Calculated properties

Formula  Symmetry  Method  Remark  Formation enthalpy [eV per atom]  lab value
AsBiGa2Sn4  Aem2  r2SCAN  -  0.01  -
AuGaSeTe  R3m  HSE06+D3(BJ)  doubtful: it relaxed to a cell whose proportions differ from the given one's by over 8%  0.00  -
NiRhRu4Ta2  P4/mmm  SevenNet-0 (machine-learned potential)  -  -0.26  -
BaPb4Te5  Immm  SOGGA  doubtful: it includes the strain energy of another functional's geometry  -0.59  -
Hg3Pb3S4Te2  P3m1  r2SCAN+rVV10  -  -0.27  -
Al3Rh2  I4/mmm  PBEsol  -  -0.87  -
C10H6Cl2AuI4N2  P-1  rVV10  -  -0.06  -
Se8TaW3  P-6m2  r2SCAN+rVV10  -  -0.67  -
Nb2Si10TaV2  I4/mmm  optPBE-vdW  doubtful: it includes the strain energy of another functional's geometry  -0.28  -
CdSc2Zr  P4/mmm  BEEF-vdW  -  -0.15  -
Fe5Co2Ni  I4/mmm  PBEsol  -  0.01  -
PtRu3Si4Zr2  P-4m2  vdW-DF2  -  -0.50  -
C2O4P4Se3  C2/c  r2SCAN+D4  -  -0.62  -
LaNi2In  R-3m  SevenNet-l3i5 (machine-learned potential)  -  -0.38  -
yttrium oxide fluoride  P63/mmc  MS2  doubtful: it includes the strain energy of another functional's geometry  -3.78  YOF (R-3m): formation enthalpy = -1235 kJ/mol (powder, 298 K, oxide melt drop solution calorimetry)
Cu4O3  I41/amd  r2SCAN  doubtful: two programs disagree under PBEsol  -0.66  -